Ni2B in I4/mcm, uniaxial [001] strain of +2.4%, laterally clamped by DFT-HSE06 → calculated energy gap 0.00 eV [experiment: unstrained Ni2B (I4/mcm): band gap 0 eV (metallic, no gap)]
NaInGeF6 in P312 by DFT-HSE06 → calculated direct gap E_g,dir 5.033 eV
Cs2KCuF6 double perovskite, -0.8% (111) biaxial strain by GW (G₀W₀@HSE06) → calculated energy gap 6.62 eV
TaRu4Al3 in P4/mmm by MS0 → E_f -0.81 eV atom⁻¹
HgMg3Se3Te in P3m1, +2.4% (11-20) biaxial strain by DFT-r2SCAN → strain energy per atom 6.963 meV per atom, average in-plane stress (σ_xx + σ_yy)/2 (tensile > 0) 1.651 GPa
In2Al4N3Sb3 in P3m1 by DFT-HSE06 → calculated energy gap 0.00 eV
Rb2MnI5Br in I4mm by DFT (LDA) → D(E) averaged from about 0.2 eV below to about 0.2 eV above E_F 0.284 states/eV per atom, spin polarization P close to the Fermi level 26.40 %, maximum spin magnetic moment on a single atom 3.196 Bohr magnetons
Ba3HgN2O in P4/mmm by DFT-r2SCAN → E_f -1.10 eV atom⁻¹
NaLi3Se2 in P-4m2 by MACE-MPA-0 (machine-learned potential) → second-order elastic constant C44 16.24 GPa, Poisson's ratio (Voigt–Reuss–Hill average) 0.247, polycrystalline longitudinal sound velocity 4.562 km s⁻¹, isotropic aggregate V_S 2.644 km s⁻¹, elastic-constant Debye temperature T_D 318.6 K
Nb11Ni in Immm by DFT-r2SCAN → ρ_calc 8.602 g/cm³, mean NN distance 2.786 Å, a 4.659 Å, b lattice parameter 6.530 Å, c-axis lattice parameter 13.72 Å, average Ni-site bond length (8 nearest neighbors) 2.809 Å
ZrPt2 in Immm, in the unit cell of NbPt2 by DFT-HSE06 (remark: without LO-TO splitting) → highest phonon wavenumber at q = 0 (without LO–TO splitting) 212 cm^-1
Ba2V3O9 in P21 by HSE12 → volume per atom 15.0 Å3/atom [experiment: volume 14.70 Å³/atom (diffraction)]
Ag2InGaTe4 in I-4, at 8 GPa by DFT-HSE06 → ΔV/V_0 -12.67 %
C5P4 in R3c, at 1.5 gigapascals by DFT-r2SCAN → calculated energy gap 2.37 eV
RbCu3S2 in C2/m by DFT-HSE06 → volume per atom 19.2 Å3/atom
AgCdBi in C2/m by DFT-PBEsol (remark: without LO-TO splitting) → highest phonon wavenumber at q = 0 (without LO–TO splitting) 141 cm^-1